First-principles data

Formula	Space group	Functional	Volume [Å3/atom]	experimental value
Mo3Ag2Si5	Pmmn	r²SCAN	14.5	-
Cs3LiGe4	Pnma	r²SCAN	35.6	-
Cu4HfO4	P4/mmm	r²SCAN	12.0	-
BAsO3Se	P3_1	r2SCAN+rVV10	17.4	-
BeAlO(PO4)	Pnma	HSE	9.4	-
Hf2GeO2	P-1	r²SCAN	16.0	-
NiPd3Cu2	P4/mmm	GGA-PBEsol	12.9	-
Cu2Hg2SnSe5	C2	r2SCAN+rVV10	25.2	-
Ag4WTe4	P-1	r2SCAN+rVV10	23.9	-
Co2PdPtGe2	Amm2	GGA-PBEsol	13.3	-
BeCN2	Pnma	r²SCAN	7.7	-
NbMoMn3P5	Pnma	r2SCAN+rVV10	14.2	-
ZnSn2SiO5	P1	r2SCAN+rVV10	15.0	-
Ni3Pd5Ag	Cmmm	r²SCAN	13.8	-
A15 niobium-germanium	-	r²SCAN	17.0	volume 17.25 Å³/atom (diffraction)
Dy2PdGeO6	P21/c	r²SCAN	13.3	-